| formula | symmetry | case | method | magnetic moment per atom [μB per atom] | lab value |
|---|---|---|---|---|---|
| Lu2FeO4 | I4/mmm | on the lattice of La2FeO4 | PBEsol+SOC | 0.44 | - |
| Y2Ru2O7 | Fd-3m | -3% biaxial strain in the (001) plane | PBEsol | 0.06 | - |
| FePd2Pt5 | I4/mmm | at 1.5 GPa | LDA | 0.58 | - |
| SrRuO3 (SRO) | Imma | - | PBEsol | 0.36 | SrRuO3 (Pnma): saturation moment per atom 0.32 μB |
| Sr4CrFeO6 | C2/m | - | r2SCAN | 0.00 | - |
| VZn5Ag2 | I4/mmm | on the lattice of VAu5Ag2 | HSE06 | 0.23 | - |
| RhCu | Pm-3m | - | r2SCAN | 0.57 | - |
| perovskite lutetium nickelate | Pnma | +2.25% shear strain between [010] and [100] | PBEsol | 0.17 | - |
| RbReO3Cl | P21/m | - | r2SCAN | 0.14 | - |
| NpAlGa | P6/mmm | P6/mmm order with 40% unlike pairs | HISS | 1.42 | - |
| CaVS3 | Cmc21 | - | HSE06 | 0.20 | - |
| CrIr5As | P4/mmm | - | r2SCAN | 0.16 | - |
| Co2B (dicobalt boride) | P63/mmc | - | r2SCAN+SOC | 0.82 | Co2B (I4/mcm): net moment 0.54 μB/atom (at a low temperature, by magnetometry, on a single crystal) |
| NiNbGe2 | P4/nmm | spins alternating (100) planes | r2SCAN | 0.00 | - |
| CoCu7 | P2/m | on the lattice of AgCu7 | BEEF-vdW | 0.17 | - |
| ZrVS2Se2 | P-6m2 | - | rVV10 | 0.18 | - |
| Mo2Ru7Co3 | Pm | +4.5% shear strain between [100] and [010] | HSE06 | 0.37 | - |
| NbCo4Ga3 | I4/mmm | - | rSCAN | 0.33 | - |
| IrCo3Ni4Ge4 | P3m1 | - | r2SCAN | 0.35 | - |
| MnCu5As | P4/mmm | - | MGGAC | 0.62 | - |
| Ti2Fe2Ir2SnAl | P-4m2 | -2% uniaxial strain along [110] | PBEsol | 0.12 | - |
| MnTeS2 | R-3m | +2% biaxial strain in the (0001) plane, other dimensions held | r2SCAN-L | 0.55 | - |
| Mn2CoGe | P4/mmm | +3% biaxial strain in the (001) plane, other dimensions held | PBEsol+SOC | 1.37 | unstrained Mn2CoGe (F-43m): saturation moment per atom 0.7475 μB (polycrystal, 5 K, SQUID) |
| MnFe5GeGa | Amm2 | +0.5% uniaxial strain along [010] | PBEsol | 1.42 | - |